Q: What does DD-r²SCANH with spin-orbit coupling give for AgZnGaS3 in No. 8?
A: The Eg^dir − Eg (DD-r2SCANH) is 0.05 eV.

Task: estimate the Eliashberg theory (on r²SCAN's linear response, with PBEsol's spin-orbit correction) result for SrPdAu4 in No. 187.
Answer: electronic heat capacity coefficient calculated with r2SCAN, after any correction for spin-orbit interaction 5.08 mJ/(mol K²), r2SCAN superconducting critical temperature from the anisotropic Eliashberg equations with any spin–orbit coupling (SOC) correction applied 0.0 K, EPC constant λ (r2SCAN, SOC-corrected where applicable) 0.27, Tc (iso. Eliashberg, r2SCAN, incl. any SOC correction) 0.0 K, product λ⟨ω²⟩ of EPC constant and mean square phonon frequency 24.1 meV² and r2SCAN logarithmically averaged phonon energy ħω_log, with the spin-orbit coupling correction if any 7.7 meV

Q: What does a learned potential, harmonic, on a structure that the potential relaxed and DFT didn't give for TiTe5 in No. 63?
A: The lowest Γ-point optical phonon frequency from a machine-learned potential (negative if imaginary) is 26 cm⁻¹, the highest Γ-point phonon frequency without LO-TO splitting (machine-learning potential) is 277 cm⁻¹, the minimum phonon frequency over cell-doubling q-points with a machine-learned interatomic potential (negative values denote imaginary frequencies) is 4 cm⁻¹, the imaginary soft-mode frequency from an ML potential (most negative value, 0 if none) is 0 cm⁻¹, the MLIP maximum phonon frequency is 278 cm⁻¹ and the ⟨ωph⟩ (ML potential) is 122 cm⁻¹.

Experiment gives Sc2(SO4)3 (R-3c) a volume of 14.46 Å³/atom (diffraction).
Task: estimate the r2SCAN result for Sc2(SO4)3 in R-3c.
Answer: atomic volume 15 A^3/atom

Q: What does r2SCAN give for Cr3B2 in No. 127?
A: The magnetization M is 0.0 μB per atom.

Task: estimate the HSE06 result for SrCaPb2O6 in Pmc21.
Answer: calculated bandgap 1.6 eV

Q: What does r2SCAN give for the (0001) surface of Hf2TaMn3 in P-3m1?
A: The surface energy is 1.9 J/m2.

Task: estimate the optB86b-vdW result for CdSb2F8 in No. 12.
Answer: atomic volume 16 A^3/atom

Task: estimate the r²SCAN+DMFT at 600 K with no U on the anions result for Ti4GeN2 in No. 63.
Answer: DMFT optical spectral weight below 0.5 eV relative to band theory 95 %, T_vis of a 10 nm metal film from DMFT 30 %, solar absorptance αs of a planar surface (DMFT) 43.7 %, DMFT-calculated linear absorption coefficient for 5000 nm light 26.0 per μm, DMFT reflectance at 5000 nm 84 % and Eg from paramagnetic DMFT optics 0.0 eV

Task: estimate the r²SCAN+U result for Ba3FeMoO7 in No. 107.
Answer: magnetization M 0.0 μB per atom

Q: What does r2SCAN give for BaHgIn in No. 44?
A: The ΔHf is -0.6 eV atom⁻¹.

Q: What does r2SCAN give for Mg2CdN2 in No. 139?
A: The atomic volume is 13 A^3/atom.

Task: estimate the r2SCAN result for a (210)-oriented AuSb surface in No. 225.
Answer: surface energy 0.5 J/m2

Q: What does r2SCAN give for Pr2C2H in No. 12?
A: The ΔHf is -0.4 eV atom⁻¹.

Task: estimate the r²SCAN+rVV10, from the optical spectrum result for Ca3Au4 in No. 148.
Answer: free-carrier plasma energy 3.54 eV

Q: What does r²SCAN+DMFT at 600 K with a fixed double counting, paramagnetic, with an assumed rate for phonons give for CrCo3As4 in No. 6?
A: The DMFT resistivity at 600 K is 133.1 uOhm cm and the paramagnetic-state thermoelectric power at 600 K from dynamical mean-field theory is -10 μV K⁻¹.

Task: estimate the HSE06 result for Bi2W3O12 in No. 14 (remark: without LO-TO splitting).
Answer: top zone-centre optical mode 1002 cm⁻¹

Task: estimate the r2SCAN result for sodium indate in No. 166.
Answer: compression modulus 105 GPa

Q: What does r2SCAN give for Mn4FeGe3 in No. 162?
A: The second-largest principal plasma energy ħω_p as a fraction of the largest is 0.94, the solar absorptance αs (flat surface) is 45 %, the visible light transmission (VLT) at 10 nm film thickness is 25 %, the −Re(ε)/Im(ε) at a wavelength of 633 nm is 0.07, the power reflection coefficient at 633 nm is 56 % and the reflectance difference between polarizations at 633 nm is 5 points.

Task: estimate the HSE06+D3 result for ZnAlSbSe in No. 160.
Answer: calculated Eg (direct) 1.02 eV, calculated Eg^SOC 0.80 eV, calculated density 4.82 g/cc and energy above the convex hull of competing phases 30 meV per atom

Task: estimate the r2SCAN result for the (151) surface of YCu4Si2 in Cmmm.
Answer: surface energy 1.5 J/m2

Task: estimate the r²SCAN+rVV10 result for NaInTe2 in No. 122 (remark: without LO-TO splitting).
Answer: top zone-centre optical mode 178 cm⁻¹

Q: What does r2SCAN give for lithium orthogermanate in No. 63?
A: The r2SCAN-BTE phonon thermal conductivity at 300 K, maximised over all directions is 12.34 W m⁻¹ K⁻¹.

Q: What does HSE06 with independent particles give for Sc2O2S in P63/mmc (wavelength: 589)?
A: The α_HSE06(589 nm) is 0 per μm, the ion-clamped IPA dielectric constant computed on HSE06 bands is 5.14 and the Vd (HSE06 bands) is 22.7.

Task: estimate the r2SCAN result for ScMg8 in I4/mmm.
Answer: atomic volume 23 A^3/atom

Q: What does r2SCAN give for Pr2CdO2 in I4/mmm?
A: The ΔHf is -2.4 eV atom⁻¹.

Task: estimate the DD-RSH-CAM with spin-orbit coupling result for In7GeIrO8 in No. 216.
Answer: calculated bandgap 1.5 eV

Q: What does r2SCAN give for LuCu2 in No. 139?
A: The ΔHf is -0.2 eV atom⁻¹.

Task: estimate the Boltzmann equation in r²SCAN result for calcium metaniobate in No. 60.
Answer: wave-like tunneling fraction of the lattice thermal conductivity at 300 K calculated with r2SCAN 14.3 %, r2SCAN Boltzmann-transport lattice thermal conductivity anisotropy (highest/lowest direction) at 300 K 1.93, lowest directional κL at 300 K (r2SCAN, phonon BTE) 2.98 W m⁻¹ K⁻¹, mean relative phonon linewidth at 300 K (r2SCAN) 2.0 % and BTE-calculated mean phonon thermal conductivity κph at 300 K using the r²SCAN functional 3.96 W m⁻¹ K⁻¹

Task: estimate the r2SCAN result for NaAg3O4 in P2/m.
Answer: ΔHf -0.5 eV atom⁻¹

Q: What does r²SCAN+D4 give for TiSBr in No. 59?
A: The atomic volume is 22 A^3/atom.

Task: estimate the r²SCAN with the coupling to phonons result for Zr2GaN in No. 194.
Answer: electronic heat capacity coefficient calculated with r2SCAN, after any correction for spin-orbit interaction 4.68 mJ/(mol K²)